AlSiCN (P3m1, No. 156), (11-20) surface plane, 7.7 Å slab by MVS -> ionization potential 5.48 eV
HgZn2Te3 (P3m1), (11-20) surface, 6.6 Å film by HSE06@PBE -> computed smallest direct gap 2.070 eV
SnS (Cmc21, No. 36), atomically thin sheet, 1 ML by HISS -> electron affinity 2.90 eV [measured: SnS (Pnma): electron affinity 3.65 eV (single crystal, 300 K, XPS and IPES)]
Co2Y3, (0001) thin film, film thickness ~12 Å by HSEsol -> density of states within about 0.2 eV of the Fermi level 0.644 states/eV per atom
CuAgHf2 (P4mm, No. 99), (110) surface plane, 14.1 Å slab by r²SCAN -> work function 4.32 eV
La6GeSe5 (C2/m), (010) surface, 12.8 Å film by GGA-PBEsol -> work function 2.58 eV
BiPtBa (P-6m2, No. 187), neutral H_i, 24-atom supercell, referenced to the pure elements by r2SCAN+D3(BJ)-ATM+SOC (remark: doubtful: it includes the strain energy of another functional's geometry) -> formation energy -0.13 eV
Pb3SeTe2 (P4/nmm, No. 129) by r²SCAN -> volume 33.2 Å³ per atom
Hf2PSe2 (R-3m, No. 166) by r2SCAN+D3(BJ) -> density of states within about 0.4 eV of the Fermi level 0.278 states/eV per atom
RhTaZr2 (P4/mmm, No. 123), (110) surface plane, 4.6 Å slab by r2SCAN+rVV10 -> work function 3.91 eV
2H-CuYO2, Na_Cu, 1-in-8 replacement by r²SCAN -> lattice constant a 3.519 Å, lattice constant c 11.53 Å, mean distance from the doped site to its 2 nearest neighbours 2.077 Å, change in volume per atom 0.923 %
InIrCa2N (P4/mmm, No. 123) by HISS -> density of states within about 0.4 eV of the Fermi level 0.357 states/eV per atom
CoRu5Sc6 (Immm, No. 71), (001) surface plane, 20.0 Å slab by HSE -> density of states within about 0.2 eV of the Fermi level 0.494 states/eV per atom
HfTlSe2Cl (P21/m, No. 11) by HSE -> computed widest gap near the Fermi level 1.773 eV, computed gap between filled and empty levels 1.773 eV
InSbSe2 (R-3m), (10-10) surface, 12.0 Å film by HSE12s -> electron affinity 4.19 eV
Pd4Pt2GeSi2 (P1, No. 1), neutral Ge_Si (site 2 of 2), 27-atom supercell, referenced to the pure elements by HSE (remark: doubtful: it includes the strain energy of another functional's geometry) -> formation energy 0.71 eV
NbCu2NdBa2O8 (P4/mmm, No. 123), K_Ba, 1-in-4 replacement by PBEsol+DMFT -> largest lasting moment of a d shell in the paramagnet 0.428 μB, largest instantaneous moment of a d shell 0.896 μB
BiSn3LiTe5 (R3m, No. 160), (11-20) surface plane, 8.8 Å slab by HSE -> computed band gap 1.08 eV
BiAu (Fddd, No. 70), (001) surface plane, 11.6 Å slab by HISS (remark: doubtful: it includes the strain energy of another functional's geometry) -> surface energy 0.32 J/m²
AsNO (Cc) by vdW-DF2 -> volume 16.2 Å³ per atom
NiMoAs (P-62m, No. 189), P_As (3-fold site), 1-in-9 replacement by r2SCAN+SOC -> density of states within about 0.4 eV of the Fermi level 0.670 states/eV per atom
Pd2Al (Pnma) by HSE -> density of states within about 0.4 eV of the Fermi level 0.299 states/eV per atom
IrTa8 (I4/mmm, No. 139) by r²SCAN -> density of states within about 0.4 eV of the Fermi level 0.888 states/eV per atom
SnZn2Sc2, (100) thin film, ca. 10 Å thick, in the ordered crystal's own setting, outermost Sc sites occupied by Lu by r²SCAN -> density of states within about 0.2 eV of the Fermi level 0.559 states/eV per atom
BiSeBr (P3m1, No. 156), atomically thin sheet, 1 ML by r2SCAN+D3(BJ) -> mean electron effective mass 0.23 electron masses
CuAg3, (0001) thin film, about 9 Å thick, with gold in place of the outermost silver by PBEsol+D3 (remark: doubtful) -> work function 5.00 eV
double perovskite NiMnLa2O6 (P21/c, No. 14) by HSE -> computed widest gap near the Fermi level 2.920 eV, computed gap between filled and empty levels 2.920 eV, largest spin moment on one atom 2.822 μB [measured: band gap 1.42 eV (monoclinic B-site ordered double perovskite, ceramic, UV-visible absorption); NiMnLa2O6 (double perovskite): ordered moment 3 μB (ceramic, for Mn, neutron diffraction)]
Na2FrSbS4 (I-42m, No. 121), neutral V_Na, cell size N_atoms = 32 by GGA-PBEsol (remark: doubtful: the moment doesn't fit the electron count, so bands are partly filled on this k-mesh) -> net spin moment of the cell 0.879 μB, largest spin moment on one atom 0.069 μB
MoTiGe2Si2 (F222, No. 22) by GGA-PBEsol -> elastic Debye temperature 552.9 K
NiPdCo5Fe7 (P4mm, No. 99) by MACE-MPA-0 (machine-learned potential) -> shear modulus (Hill average) 76.44 GPa, Young's modulus (Hill average) 202.0 GPa, elastic constant C11 248.6 GPa, elastic constant C12 148.6 GPa, elastic constant C13 169.2 GPa, elastic constant C33 225.0 GPa
Zn5NbZr4 (P4/mmm, No. 123), (110) surface plane, 7.1 Å slab by GGA-PBEsol -> work function 4.20 eV
Mn3RhTe8 (R-3m, No. 166), atomically thin sheet, 2-layer by rVV10 -> cleavage energy 0.50 J/m²